Computed values

* FeCo<sub>4</sub>Ga<sub>3</sub> (P4/mmm): PBEsol+SOC magnetic moment per atom 0.66 μ_B/atom
* FeCu3Ni3 (I4mm): HSE06 (remark: doubtful: it relaxed to a cell whose proportions differ from the given one's by over 8%) magnetic moment per atom 0.79 μ_B/atom
* WCrSi<sub>4</sub>C<sub>6</sub> (P3m1), +2.4% biaxial strain in the (0001) plane: HSE06 magnetic moment per atom 0.17 μ_B/atom
* Pt5Ni4 (C2/m): PBEsol magnetic moment per atom 0.44 μ_B/atom
* Ti<sub>3</sub>Co<sub>3</sub>NiPtAl<sub>2</sub> (Cm), -1.2% uniaxial strain along [010]: PBEsol magnetic moment per atom 0.09 μ_B/atom
* LaNi<sub>2</sub>TaO<sub>6</sub> (R3): PBEsol magnetic moment per atom 0.00 μ_B/atom
* PbLaFeSnO<sub>6</sub> (Pc): r²SCAN+rVV10 (remark: not the ground state) magnetic moment per atom 0.50 μ_B/atom
* Sr<sub>3</sub>NiN<sub>2</sub>O (P4/mmm), on the lattice of Ba3NiN2O: PBEsol magnetic moment per atom 0.28 μ_B/atom
* Cr5Ru3 (Cmmm): rVV10 magnetic moment per atom 0.00 μ_B/atom
* VAg<sub>5</sub> (P2/m), at 6 GPa: SOGGA magnetic moment per atom 0.00 μ_B/atom
* LaCr<sub>2</sub>Si<sub>2</sub> (I4/mmm), +0.8% uniaxial strain along [110]: BEEF-vdW magnetic moment per atom 0.00 μ_B/atom
* CaCu3O4 (Cmmm), -1.5% uniaxial strain along [010]: HSE06 (remark: doubtful) magnetic moment per atom 0.12 μ_B/atom
* VHf<sub>2</sub>SSe<sub>5</sub> (Cm): rev-vdW-DF2 magnetic moment per atom 0.12 μ_B/atom
* Mn<sub>3</sub>PtN (P-4m2): HSE12 magnetic moment per atom 0.00 μ_B/atom
* MnCo<sub>4</sub>In<sub>3</sub> (R-3m): r2SCAN magnetic moment per atom 0.94 μ_B/atom
* ErSeBr (Pmmn): HSE06+D3(BJ) (remark: not the ground state) magnetic moment per atom 1.00 μ_B/atom
* Fe<sub>2</sub>B (I4/mcm): PBEsol magnetic moment per atom 1.09 μ_B/atom; vs measured: saturation moment per atom = 1.27 μB (CuAl2 type)
* L10 FePt (P4/mmm), at 8 GPa: HSE06 magnetic moment per atom 1.79 μ_B/atom; vs measured: FePt (P4/mmm) at ambient pressure: net moment = 1.7 μB/atom
* L12 TiCo<sub>3</sub> (Pm-3m), -0.75% uniaxial strain along [111]: LDA magnetic moment per atom 0.00 μ_B/atom
* MnCr2SiSe6 (R3), -1% biaxial strain in the (0001) plane: HSE06 magnetic moment per atom 1.10 μ_B/atom
* BaSrCaRuO<sub>6</sub> (F-43m): OFR2 (remark: not the ground state) magnetic moment per atom 0.20 μ_B/atom
* TiNiAl (P63/mmc), on the lattice of TiPdAl: PBEsol magnetic moment per atom 0.00 μ_B/atom
* RhCoHgAl (F-43m): LDA magnetic moment per atom 0.00 μ_B/atom
* CoFe<sub>2</sub>Zn (P4mm): r2SCAN magnetic moment per atom 1.77 μ_B/atom